- Cs2SeS2 (space group Cmc21): SevenNet-0 (machine-learned potential) formation energy -0.85 eV per atom
- BaAuBiSe3 (space group P21/m): PBEsol formation energy -0.82 eV per atom
- Rb2Pt3S4 (space group Fmmm): PBEsol lattice constant a 6.382 Å, lattice constant b 10.85 Å, lattice constant c 12.83 Å, density 6.613 g/cm³, mean distance to the nearest neighbour 2.603 Å, shortest distance from Rb to its first shell of neighbours 3.516 Å [experimental value: a = 6.39, b = 10.84, c = 13.3 Å (diffraction, on the paper's own axes)]
- HfSn4Se7Te3 (space group P3m1): OFR2 density of states within about 0.4 eV of the Fermi level 0.235 states/eV per atom
- quicklime: rVV10 volume 14.1 Å³ per atom [experimental value: volume = 13.91 Å³/atom (diffraction)]
- TaNb5C6 (space group Amm2), with the lattice vectors of TaNb5N6: PBEsol calculated band gap 0.00 eV
- Pt7Ni (space group Fm-3m), under uniaxial strain of -2% in the [111] direction: mBEEF net magnetic moment 0.28 μB per atom
- ordered Hf0.5Ti0.5SnSe4 (space group P-1): r2SCAN+D3(BJ) density 5.956 g/cm³, mean distance to the nearest neighbour 2.628 Å, lattice constant a 6.560 Å, lattice constant b 7.454 Å, lattice constant c 7.569 Å, mean distance from the Ti site to its 6 nearest neighbours 2.594 Å
- BaPbHgO2Cl2 (space group Cm): MACE-MPA-0+D3(BJ) (machine-learned potential) shear modulus (Hill average) 14.52 GPa, Young's modulus (Hill average) 38.40 GPa, Poisson's ratio (Hill average) 0.323, longitudinal speed of sound in a polycrystal 2.926 km/s, transverse speed of sound in a polycrystal 1.498 km/s, elastic Debye temperature 173.8 K
- ordered Mg0.25Hg0.75Se0.75Te0.25 (space group P3m1): PET-OMAD-S+D3(BJ) (machine-learned potential) (remark: without LO-TO splitting) highest zone-center phonon frequency 279 cm⁻¹
- Ca3Ag2AsP3 (space group Cm): LDA formation energy -0.75 eV per atom
- Co2Pd3Ni3 (space group Pm): HSE06 density of states within about 0.2 eV of the Fermi level 0.336 states/eV per atom, spin polarisation near the Fermi level -29.07 %, largest spin moment on one atom 2.449 μB
- Co5Al (space group P-62m), under 4 GPa pressure: MEAM (force field) volume 11.4 Å³ per atom
- CoNi3Al2 (space group Pmmm), ↑↑↓: r2SCAN net magnetic moment 0.13 μB per atom
- C2H3AgClN (space group P21/m), under 0.5 GPa pressure: HSE06+D3 calculated smallest direct gap 4.528 eV, hole mass (harmonic mean over directions) 2.357 m_e
- CdHgSSe (space group Ima2): r2SCAN volume 27.5 Å³ per atom